Simulation summary

Q: What does WC give for Al2CuCo (P4/mmm, no. 123)?
A: The calculated bandgap is 0.00 eV.

Experimentally, unstrained GaP (F-43m) has a volume of 20.24 Å³/atom (diffraction).
Task: estimate the GFN1-xTB (tight binding) result for hexagonal gallium phosphide (-0.75% isotropic strain within the (11-20) plane).
Answer: volume 22.3 Å3/atom

Q: What does HSE06 give for InVO2 (R-3m, no. 166)?
A: The volume is 12.9 Å3/atom.

Task: estimate the PET-MAD-S 1.6 (machine-learned potential) result for InLaSi (Pmmm, no. 47).
Answer: ΔE_f -0.61 eV per atom

Task: estimate the TASK result for ZrLi2Rb2Te4 (C222, no. 21) (remark: doubtful).
Answer: electron effective mass 1.55 m0

Q: What does PBEsol give for Hg2Cd2S3Se (Amm2, no. 38)?
A: The wavenumber of the lowest-lying optical phonon at the Brillouin zone centre (negative if imaginary) is 23.31 cm⁻¹, the lattice thermal conductivity (κ_xx + κ_yy + κ_zz)/3 at 300 K is 1.805 W/mK and the average lattice thermal conductivity of the isotopically pure crystal at 300 K is 1.821 W/mK.

Task: estimate the r2SCAN result for NiGe (Pmmn) (remark: without LO-TO splitting).
Answer: ω_max(Γ) 289 cm⁻¹

Task: estimate the r2SCAN result for AuAg (Pmma).
Answer: average DOS within approximately ±0.4 eV of the Fermi level 0.263 states/eV per atom

Q: What does PBEsol give for Zn4CoMn (P4/mmm, no. 123) (uniaxial [100] strain of -3%) (remark: without LO-TO splitting)?
A: The ω_max(Γ) is 263 cm⁻¹.

Task: estimate the HSE12 result for Pt3Ta (Pm-3m, no. 221).
Answer: average DOS within approximately ±0.2 eV of the Fermi level 0.863 states/eV per atom and average electron speed at the Fermi level 3.516 10⁵ m/s

Q: What does PBEsol give for Nb3Ta3Li2O16 (C2, no. 5)?
A: The orientationally averaged effective hole mass (harmonic average) is 1.927 m0, the Hill shear modulus is 60.64 GPa, the Hill-averaged Young's modulus is 153.3 GPa, the maximum zone-centre phonon frequency ω_max of the modelled cell is 887.8 cm⁻¹, the mixing enthalpy with respect to C2/c LiTa3O8 and C2/c LiNb3O8 is 0.414 meV atom⁻¹ and the ν_H is 0.264.

Task: estimate the PBEsol result for Al3Ga2RuSc3 (P-62m, no. 189).
Answer: bulk modulus B 106 GPa

When CuFeO2 (R-3m) is measured, the highest zone-centre phonon is 692.3 cm⁻¹ (rhombohedral delafossite, single crystal, Raman spectroscopy).
Q: What does r2SCAN give for delafossite CuFeO2 (R-3m) (remark: without LO-TO splitting)?
A: The ω_max(Γ) is 683 cm⁻¹.

Q: What does PET-OMat-S (machine-learned potential) give for IrZrCa (P4/nmm, no. 129)?
A: The bulk modulus B is 66 GPa.

Q: What does TM give for AlNi6Zr (P4/mmm, no. 123)?
A: The average DOS within approximately ±0.2 eV of the Fermi level is 0.730 states/eV per atom.

Task: estimate the PET-MAD-S 1.6 (machine-learned potential) result for InGa4P2Bi3 (R3m, no. 160).
Answer: Hill shear modulus 28.08 GPa, Hill-averaged Young's modulus 70.85 GPa, C11 88.92 GPa, C12 30.74 GPa, C13 26.32 GPa and C33 101.4 GPa